Calculated properties

ZnGeN2 (P-6m2, No. 187) | PBE+D3(BJ) (remark: doubtful) | cell length c: 5.383 Å
Ag2GaAlO4 (silver gallium aluminum oxide) (P-6m2, No. 187), +0.8% biaxial strain parallel to (10-10) | PBE | cell length c: 25.09 Å | crystallographic density Dx: 6.475 g/cm³ | mean distance to the closest neighbouring atom: 2.019 Å | shortest center-to-vertex distance in the Ag coordination polyhedron: 2.136 Å | longest center-to-vertex distance in the Ag coordination polyhedron: 2.142 Å | strain component in the direction normal to (10-10): -0.469 %
monoclinic NaOH (P2_1/m, No. 11) | PBE (remark: doubtful) | cell length c: 5.977 Å | mean distance to the closest neighbouring atom: 1.426 Å
ordered Ga0.5Al0.5 (R-3m, No. 166), +3% biaxial strain parallel to (10-10) | PBE (remark: doubtful) | cell length c: 14.22 Å | mean distance to the closest neighbouring atom: 2.880 Å | shortest center-to-vertex distance in the Ga coordination polyhedron: 2.880 Å
WS3 (tungsten sulfide) (P4/nmm, No. 129) | PBE (remark: doubtful) | cell length c: 6.471 Å
InGaAl2O6 (indium gallium aluminum oxide) (R3, No. 146), -3.6% biaxial strain parallel to (10-10) | PBEsol | cell length c: 13.07 Å | crystallographic density Dx: 5.922 g/cm³ | mean distance to the closest neighbouring atom: 1.876 Å | shortest center-to-vertex distance in the Ga coordination polyhedron: 1.879 Å | longest center-to-vertex distance in the Ga coordination polyhedron: 2.150 Å | strain component in the direction normal to (10-10): 2.958 %
Li4NH (I4_1/a, No. 88), -1% biaxial strain parallel to (100) | PBEsol | cell length c: 9.714 Å | crystallographic density Dx: 1.257 g/cm³ | mean distance to the closest neighbouring atom: 1.939 Å | shortest center-to-vertex distance in the Li coordination polyhedron: 1.915 Å | longest center-to-vertex distance in the Li coordination polyhedron: 2.175 Å [observed: unstrained Li4NH (tetragonal low-temperature phase, I41/a): a = 4.886, c = 9.918 Å (298 K, powder XRD)]
Ag2CeAs2 (silver cerium arsenide) (P-3m1, No. 164), -1.5% biaxial strain parallel to (10-10) | PBE | cell length c: 6.728 Å | crystallographic density Dx: 7.638 g/cm³ | mean distance to the closest neighbouring atom: 2.728 Å | shortest center-to-vertex distance in the As coordination polyhedron: 2.678 Å | longest center-to-vertex distance in the As coordination polyhedron: 2.951 Å | strain component in the direction normal to (10-10): 1.230 %
ordered In0.5Ga0.5N (P3m1, No. 156), -1% biaxial strain parallel to (10-10) | PBEsol | cell length c: 5.445 Å | crystallographic density Dx: 6.666 g/cm³ | mean distance to the closest neighbouring atom: 1.983 Å | shortest center-to-vertex distance in the N coordination polyhedron: 1.913 Å | longest center-to-vertex distance in the N coordination polyhedron: 2.158 Å | strain component in the direction normal to (10-10): 0.814 %
NaMoO2 (sodium molybdenum oxide) (R-3m, No. 166), -0.75% biaxial strain parallel to (11-20) | PBEsol | cell length c: 17.58 Å | crystallographic density Dx: 6.220 g/cm³ | mean distance to the closest neighbouring atom: 2.148 Å | shortest center-to-vertex distance in the O coordination polyhedron: 2.111 Å | longest center-to-vertex distance in the O coordination polyhedron: 2.273 Å | strain component in the direction normal to (11-20): 0.455 % [observed: unstrained NaMoO2 (α-NaFeO2 type, R-3m): a = 2.92, c = 17.12 Å]
TiHfCN (R3m, No. 160), -1% axial strain in the [11-20] direction | PBE | cell length c: 15.43 Å | crystallographic density Dx: 9.533 g/cm³ | mean distance to the closest neighbouring atom: 2.198 Å | shortest center-to-vertex distance in the Hf coordination polyhedron: 2.249 Å | longest center-to-vertex distance in the Hf coordination polyhedron: 2.262 Å | mean ε_trans: 0.214 %
In3PSb2 (I4/mmm, No. 139), +1.6% axial strain in the [100] direction | r2SCAN | cell length c: 17.71 Å | crystallographic density Dx: 6.578 g/cm³ | mean distance to the closest neighbouring atom: 2.831 Å | shortest center-to-vertex distance in the Sb coordination polyhedron: 2.975 Å | longest center-to-vertex distance in the Sb coordination polyhedron: 3.190 Å | mean ε_trans: -0.542 %
Mg2TiGeO6 (R3), -2.4% biaxial strain in the (10-10) plane | PBE | cell length c: 13.59 Å | crystallographic density Dx: 4.407 g/cm³ | mean distance to the closest neighbouring atom: 1.897 Å | shortest center-to-vertex distance in the Mg coordination polyhedron: 2.009 Å | longest center-to-vertex distance in the Mg coordination polyhedron: 2.205 Å | strain component in the direction normal to (10-10): 1.810 %
BN (P6_3/mmc, No. 194), +1% biaxial strain parallel to (0001) | rVV10 (remark: doubtful) | cell length c: 6.702 Å [observed: unstrained BN (hexagonal (layered), P63/mmc): a = 2.504, c = 6.661 Å]
InPO3 (R3m), -0.75% uniaxial strain along [11-20] | rev-vdW-DF2 | cell length c: 6.811 Å | crystallographic density Dx: 5.420 g/cm³ | mean distance to the closest neighbouring atom: 1.684 Å | shortest center-to-vertex distance in the P coordination polyhedron: 1.543 Å | longest center-to-vertex distance in the P coordination polyhedron: 1.544 Å | mean ε_trans: 0.178 %
Fe2CoNi intermetallic (P4/mmm, No. 123), -2.25% axial strain in the [100] direction | PBEsol | cell length c: 3.469 Å | crystallographic density Dx: 8.884 g/cm³ | mean distance to the closest neighbouring atom: 2.458 Å | shortest center-to-vertex distance in the Fe coordination polyhedron: 2.458 Å | longest center-to-vertex distance in the Fe coordination polyhedron: 2.486 Å | mean ε_trans: 0.717 %
ordered Mg0.4Zn0.6O (R3m, No. 160), -1.5% biaxial strain parallel to (11-20) | PBEsol | cell length c: 38.82 Å | crystallographic density Dx: 4.617 g/cm³ | mean distance to the closest neighbouring atom: 1.961 Å | shortest center-to-vertex distance in the Zn coordination polyhedron: 1.962 Å | longest center-to-vertex distance in the Zn coordination polyhedron: 1.972 Å | strain component in the direction normal to (11-20): 1.425 %
CsAgF3 (cesium silver fluoride) (I4/mcm, No. 140), -1.2% biaxial strain parallel to (100) | r2SCAN | cell length c: 8.624 Å | crystallographic density Dx: 5.718 g/cm³ | mean distance to the closest neighbouring atom: 2.315 Å | shortest center-to-vertex distance in the Ag coordination polyhedron: 2.102 Å | longest center-to-vertex distance in the Ag coordination polyhedron: 2.156 Å | strain component in the direction normal to (100): 1.418 % [observed: unstrained CsAgF3 (I4/mcm): a = 6.489, c = 8.52 Å (powder, X-ray diffraction)]
WHfSe2Te2 (P-6m2), +1% uniaxial strain along [11-20] | r2SCAN+D3(BJ) | cell length c: 13.69 Å | crystallographic density Dx: 8.614 g/cm³ | mean distance to the closest neighbouring atom: 2.704 Å | shortest center-to-vertex distance in the Se coordination polyhedron: 2.583 Å | longest center-to-vertex distance in the Se coordination polyhedron: 2.596 Å | mean ε_trans: -0.283 %
β-MgCl2 (P-3m1), +1% biaxial strain in the (0001) plane | r2SCAN+D3(BJ) (remark: doubtful) | cell length c: 5.793 Å [observed: unstrained MgCl2 (P-3m1): a = 3.641, c = 5.927 Å (diffraction)]
ZnHgSeTe (R3m, No. 160), -4.5% biaxial strain parallel to (10-10) | PBEsol | cell length c: 20.38 Å | crystallographic density Dx: 7.227 g/cm³ | mean distance to the closest neighbouring atom: 2.544 Å | shortest center-to-vertex distance in the Zn coordination polyhedron: 2.499 Å | longest center-to-vertex distance in the Zn coordination polyhedron: 2.623 Å | strain component in the direction normal to (10-10): 5.027 %
PbCl2 (lead chloride) (P-3m1, No. 164) | rev-vdW-DF2 (remark: doubtful) | cell length c: 5.652 Å
infinite-layer CaCoO2 (P4/mmm, No. 123), +1% axial strain in the [100] direction | PBE | cell length c: 3.237 Å | crystallographic density Dx: 4.622 g/cm³ | mean distance to the closest neighbouring atom: 2.049 Å | shortest center-to-vertex distance in the O coordination polyhedron: 1.892 Å | longest center-to-vertex distance in the O coordination polyhedron: 1.920 Å | mean ε_trans: -0.330 %
Cu2InAlTe4 (copper indium aluminum telluride) (I-4, No. 82), -2.4% axial strain in the [110] direction | PBEsol | cell length c: 12.33 Å | crystallographic density Dx: 5.807 g/cm³ | mean distance to the closest neighbouring atom: 2.583 Å | shortest center-to-vertex distance in the Te coordination polyhedron: 2.540 Å | longest center-to-vertex distance in the Te coordination polyhedron: 2.793 Å | mean ε_trans: 0.739 %